Ni4BiSn2Sb (space group I4/mmm, No. 139) by rev-vdW-DF2 (remark: doubtful: it includes the strain energy of another functional's geometry) -> E_f 0.07 eV atom⁻¹
Nb3Mo2Al (space group P4/mmm, No. 123) by PBEsol -> E_f -0.16 eV atom⁻¹
YCoGe (space group P63/mmc, No. 194) by MACE-MPA-0 (machine-learned potential) -> E_f -0.60 eV atom⁻¹
Ga4AlN2As3 (space group R3m, No. 160) by PET-MAD-S 1.6 (machine-learned potential) -> E_f -0.30 eV atom⁻¹
Zr2Ga3 (space group Cmcm) by PBEsol -> E_f -0.59 eV atom⁻¹
Cu2ZnPbS4 (space group Ama2, No. 40) by HSE06 (remark: doubtful: it includes the strain energy of another functional's geometry) -> E_f -0.34 eV atom⁻¹
Cr2Mo5 (space group C2/m, No. 12) by r2SCAN -> E_f 0.14 eV atom⁻¹
InB4N2P3 (space group R3m, No. 160) by PET-OMat-S (machine-learned potential) (remark: doubtful: it includes the strain energy of another functional's geometry) -> E_f -0.15 eV atom⁻¹
Sr2AgBi (space group P4/mmm, No. 123), P4/mmm configuration 1 prior to optimization by HSE06 (remark: doubtful: it includes the strain energy of another functional's geometry) -> E_f -0.57 eV atom⁻¹
MoSn3S7Te (space group P3m1, No. 156) by r2SCAN+rVV10 -> E_f -0.46 eV atom⁻¹
Ta4Pd (space group I4/m, No. 87) by RPA@r2SCAN -> E_f -0.10 eV atom⁻¹
UGa2 (space group P6/mmm, No. 191) by PBEsol (remark: doubtful: the cell's symmetry or starting geometry may have kept it from a lower structure) -> E_f -0.15 eV atom⁻¹; vs lab value: formation enthalpy = -121.2 kJ/mol, or -0.4187 eV/atom (298.15 K, liquid gallium solution calorimetry)
VSn3Se5Te3 (space group P3m1, No. 156) by HSE06 (remark: doubtful: it includes the strain energy of another functional's geometry) -> E_f -0.33 eV atom⁻¹
ScTaFeGe2 (space group C2/m) by PBEsol -> E_f -0.52 eV atom⁻¹
AuSn2Bi (space group R-3m, No. 166) by r2SCAN -> E_f 0.10 eV atom⁻¹
CsGeBiI6 (space group P-31m, No. 162) by r2SCAN -> E_f -0.83 eV atom⁻¹
Hg2InBi5 (space group Cm, No. 8) by HSE06 (remark: doubtful: it includes the strain energy of another functional's geometry) -> E_f 0.10 eV atom⁻¹
V4ZrC4 (space group I4/m, No. 87) by PET-MAD-S 1.6 (machine-learned potential) -> E_f -0.69 eV atom⁻¹
CrMnIrNi (space group Pmmm, No. 47) by PBEsol (remark: not the ground state; doubtful) -> E_f -0.09 eV atom⁻¹
NiAgCu2Al6 (space group P3m1, No. 156) by PBEsol -> E_f -0.25 eV atom⁻¹
MgLa2CoAu (space group P4/mmm, No. 123) by SCAN (remark: doubtful: it includes the strain energy of another functional's geometry) -> E_f -0.33 eV atom⁻¹
K5HCl4 (space group R-3m) by PET-MAD-S 1.6 (machine-learned potential) -> E_f -1.86 eV atom⁻¹
MgHg3STe3 (space group Pmm2, No. 25) by HSE06 (remark: doubtful: it includes the strain energy of another functional's geometry) -> E_f -0.49 eV atom⁻¹
SnSb (space group Pmna, No. 53) by N12 -> E_f 0.01 eV atom⁻¹